tetragonal Ni2O(PO4) (I41/amd) by r2SCAN meta-GGA → formation energy -1.71 eV/atom
olivine-type Ca2GeO4 by r2SCAN meta-GGA → volume 14.4 Å³/atom; vs lab value: volume = 14.46 Å³/atom (295 K, diffraction)
orthorhombic Li3RhH4 (Cmcm) by r2SCAN meta-GGA → shear modulus 26 GPa, Young's modulus 65 GPa
orthorhombic SnTe (Pnma) by the RPA on formation and cohesion (on r2SCAN's orbitals) (remark: from white Sn) → formation energy by the RPA -0.312 eV per atom; vs lab value: SnTe (Fm-3m): formation enthalpy = -61.3 kJ/mol (298 K)
tetragonal Ba8P5H (I-4), (121)-oriented surface by r2SCAN+rVV10 (remark: perhaps lowered by a distortion) → surface energy 0.64 J/m2
cubic Ni2TiO4 (Fd-3m) by r2SCAN meta-GGA (remark: the magnetic order is undecided) → largest atomic moment 1.63 μB, magnetisation 0.65 T, lead of parallel spins over the best other order 0.0 meV per magnetic atom
monoclinic Sb4Te3Se3 (Cm) by r2SCAN+rVV10 → bulk modulus 32 GPa
tetragonal TiFePd6 (P4/mmm) by r2SCAN meta-GGA → density 10.56 g/cm³, energy above competing phases 2 meV/atom, cohesive energy 4.66 eV/atom, states at Fermi level 0.37 per eV per atom
orthorhombic Ca3Co2O7 (Cmc21) by PBEsol+DMFT at 600 K → magnetic ions' share of the states at the poorer edge of that gap 0.00 %
tetragonal Ga2GeSe (I-42d), compare: mixture by GGA-PBEsol → volume in PBEsol 23.60 Å³ per atom, formation energy in PBEsol -0.265 eV per atom
MnFe3Si4 (R3), (3-1-21) surface by r2SCAN meta-GGA → surface energy 2.01 J/m2
β-KSiH3 by r2SCAN meta-GGA → density 1.46 g/cm³, energy above competing phases 40 meV/atom, cohesive energy 2.69 eV/atom
tetragonal MgAl2S4 (I-4), (103)-oriented surface by r2SCAN meta-GGA → surface energy 0.81 J/m2
V2SnC MAX phase by r2SCAN meta-GGA (remark: the magnetic order is undecided) → largest atomic moment 0.31 μB, magnetisation 0.00 T, size of the spin polarisation at Fermi level 0.00 %, lead of parallel spins over the best other order -1 meV per magnetic atom
triclinic Fe3Ga3Si2 (P-1), double counting: fixed, bands: pbesol, kelvin: 300 by PBEsol+DMFT at 300 K with a fixed double counting → magnetic ions' share of the states at the poorer edge of the gap by DMFT, taken as 0 if there is no gap or a wide band sets it 0.00 %
orthorhombic La4O4Se3 (Amm2) by evGW0 → calculated band gap 2.90 eV; vs lab value: band gap = 1.9 eV (powder, diffuse reflectance)
orthorhombic Ba4P2O (Cmce), (100)-oriented surface by r2SCAN meta-GGA → surface energy 0.50 J/m2
monoclinic LiBeN (P21/c), element: Li, temperature: 900, vacancies: 2 by PET-MAD corrected by r2SCAN, by classical dynamics → log10 of Li's tracer diffusion coefficient (or its upper limit) at 900 K with 2% of its sites empty, in dynamics under a potential corrected by DFT -7.00 cm²/s, log10 of Li's ionic conductivity (or its upper limit) at 900 K with 2% of its sites empty, in dynamics under a potential corrected by DFT -1.70 S/cm, activation energy of Li's diffusion with 2% of its sites empty, in dynamics under a potential corrected by DFT 0.57 eV
Sc2Ti3Si4 (P21/c), (100) surface by r2SCAN meta-GGA → surface energy 1.75 J/m2
CaLaCoNbO6 (Pc) by HSE06 hybrid DFT → calculated least direct gap 3.90 eV
ZrV3O9 (P21) by r2SCAN+U → calculated band gap 1.64 eV
trigonal TiTaN (P3m1), double counting: fixed, bands: pbesol, kelvin: 600 by PBEsol+DMFT at 600 K with a fixed double counting, paramagnetic → paramagnet's gap by DMFT 0.0 eV, mass enhancement by DMFT 1.09, electronic heat capacity coefficient γ by DMFT, per formula unit 2.1 mJ/(mol K²), paramagnet's largest lasting local moment along one axis by DMFT 0.00 μB, largest instantaneous local moment along one axis by DMFT 1.525 μB
TaRu7 (P-6m2) by r2SCAN meta-GGA → volume 14.0 Å³/atom
rhombohedral Sb (R-3m) by HSE06 with spin-orbit coupling → narrowing of HSE06's band gap by spin-orbit coupling 0.00 eV, band gap by HSE06 without spin-orbit coupling 0.00 eV
SrAl2As2O7 (R32) by r2SCAN meta-GGA → net magnetic moment 0.00 μB/atom
hexagonal Y3AlN2 (P63/mmc) by r2SCAN meta-GGA → shear modulus 74 GPa, Young's modulus 181 GPa
rhombohedral Co4ZnSi3 (R3) by r2SCAN meta-GGA → net magnetic moment 0.27 μB/atom
YbNbO4 (C2/c) by HSE06 hybrid DFT → calculated band gap 4.53 eV; vs lab value: band gap = 4.9 eV (monoclinic fergusonite, powder, UV-vis diffuse reflectance)
triclinic LiMoO(PO4) (P-1) by r2SCAN+DMFT at 600 K → share of one kind of magnetic ion in the states at the poorer edge of the gap by DMFT 34 %
orthorhombic TmMnSi (Pnma) by r2SCAN meta-GGA (remark: 4f moments left out) → net magnetic moment 0.00 μB/atom
PKU-5 (Al4B6O15) by r2SCAN meta-GGA → formation energy -2.88 eV/atom
hexagonal Pt2Si3 (P63/mmc), (10-10)-oriented surface by r2SCAN meta-GGA → work function 4.93 eV